Calculated properties

Within DFT (r2SCAN), BaCuP (P63/mmc) (at 1 GPa) is found to have a volume of 23 Å³/atom. Within optB88-vdW, TaReSe4 (P-6m2) (under 0.5 GPa pressure) is found to have a volume of 22 Å³/atom. Ga8As7P (P3m1) (biaxial ε∥ = -1.6%, (0001) plane) was studied in DFT (LDA), where its volume equals 21 Å³/atom. SrCrFeO4 (Cmc21) was studied in PBE+U, where its volume equals 15 Å³/atom. Within DFT-PBE, Ta2TiC3 (Immm) is found to have a volume of 11 Å³/atom. Within SevenNet-0 (machine-learned potential), Nb2MnCoSb2 (R3m) is found to have a volume of 18 Å³/atom. Within DFT-PBE, Ba5Cl2Br8 (P4/n) is found to have a volume of 38 Å³/atom. cubic RbZnF3 (biaxial ε∥ = +2%, (110) plane) was studied in PBE+D3, where its volume equals 15 Å³/atom. When unstrained RbZnF3 (P63/mmc) is measured, the volume is 14.50 Å³/atom (diffraction). Within bond-order (force field), ZnTe (F-43m) is found to have a volume of 27 Å³/atom. Experimentally, ZnTe (F-43m) has a volume of 28.22 Å³/atom (diffraction). Within PET-OMAD-S (machine-learned potential), Na4AgInH8 (Cmmm) is found to have a volume of 14 Å³/atom. Hf5CN4 (R-3m) (biaxial ε∥ = +1.5%, (0001) plane) was studied in DFT-PBEsol, where its volume equals 12 Å³/atom. Within DFT-PBEsol, Ba2SrSi6 (P-3m1) is found to have a volume of 24 Å³/atom.